Computed values

Calculations on Mg3La3IrPd2 (P-62m) with r2SCAN+rVV10 yield an energy of formation of -0.62 eV/atom.
Calculations on AgC2N3 (Pnma) (2 GPa) with M06-HF yield a calculated band gap of 10.40 eV.
With r2SCAN+SOC, we obtain for Pd5Bi (Cmme) (+1.5% [100] uniaxial strain) a density of states within about 0.4 eV of the Fermi level of 0.700 states/eV per atom.
With WC, we obtain for ordered FeSi0.25Ge0.75 (Cm) (NSP calculation) (remark: doubtful: it includes the strain energy of another functional's geometry) an energy relative to the ferromagnetic start of 129.5 meV per Fe atom.
Calculations on Bi2SO5 (P1) with HSE06 hybrid DFT yield a longest distance from S to its first shell of neighbours of 1.540 Å.
Calculations on Ca2Ni6Cu3Ag (Imm2) (+0.75% [001] uniaxial strain) with r2SCAN meta-GGA yield a calculated band gap of 0.00 eV.
With r2SCAN meta-GGA, we obtain for Mo4Ru2NiAl9 (P4mm) (fixed Ti4Ru2NiAl9 cell) a density of states within about 0.4 eV of the Fermi level of 0.785 states/eV per atom.
Calculations on LaAuO2 (Pnnm) (+1.5% isotropic strain within the (010) plane) with AM05 yield a calculated smallest direct gap of 2.305 eV.
With DFT-LDA, we obtain for La5Bi3 (P63/mcm) a calculated band gap of 0.00 eV.
Calculations on Cu2CdO4 (I41/a) (+3% isotropic strain within the (001) plane) with MACE-MPA-0 (machine-learned potential) yield an energy relative to the unstrained cell of 9.882 meV/atom and a mean in-plane stress, positive in tension of 4.309 GPa.
With sX-LDA, we obtain for Li3VO4 (P2/c) a calculated smallest direct gap of 3.863 eV. Measurements on Li3VO4 (Pmn21) find an optical gap of 3.87 eV (single crystal, UV-visible transmission edge).
With HSE06 hybrid DFT, we obtain for CuFeBr2I2 (P1) (+1% isotropic strain within the (010) plane) a volume of 37.5 Å³/atom.
Calculations on ordered Ta0.5Nb0.5CoAl2 (P-4m2) with DFT (PBEsol) (remark: without LO-TO splitting) yield a top optical phonon of 385 cm-1.
Calculations on CS2 (P42/mnm) (1.5 GPa) with optB88-vdW (remark: doubtful) yield a hole mass (harmonic mean over directions) of 0.807 m_e.
With PET-OMat-S (machine-learned potential), we obtain for MnPdNi6 (P-6m2) a lowest optical phonon at the zone centre (negative if imaginary) of 109.1 cm⁻¹.
With r2SCAN meta-GGA, we obtain for MnPtCu2 (P4/mmm) (at 2.5 GPa) a net moment of 1.17 μB/atom.
With PET-OMat-S (machine-learned potential), we obtain for ordered Si0.5Ge0.4Sn0.1 (Imm2) (-2.4% [001] uniaxial strain) a volume of 22.8 Å³/atom.
Calculations on Ir3NiGa2 (P-3m1) with BEEF-vdW yield a density of states within about 0.2 eV of the Fermi level of 0.859 states/eV per atom.
Calculations on MgLaLuO4 (Aem2) with SCAN (remark: doubtful) yield a hole mass (harmonic mean over directions) of 1.849 m_e.
Calculations on high quartz (SiO2) (-0.8% [0001] uniaxial strain) with r2SCAN meta-GGA yield a mean transverse strain of 0.332 %.
Calculations on CAsF5N2OTe2 (P21/c) with SevenNet-0+D3(BJ) (machine-learned potential) (remark: doubtful: it relaxed to a cell whose proportions differ from the given one's by over 8%) yield a shear modulus (Hill average) of 8.76 GPa, a Young's modulus (Hill average) of 21.82 GPa and a Poisson's ratio (Hill average) of 0.245.
Calculations on HfMo2Se8 (P-3m1) with HSE06+D3 yield a mean distance to the nearest neighbour of 2.308 Å, a lattice constant a of 7.487 Å and a mean distance from the Se site to its first shell of neighbours of 2.294 Å.
With DFT-LDA, we obtain for BaMnOsO6 (P-31m) a net moment of 0.24 μB/atom.
Calculations on Gd2O3 (P63/mmc) with BEEF-vdW yield a net moment of 2.80 μB/atom.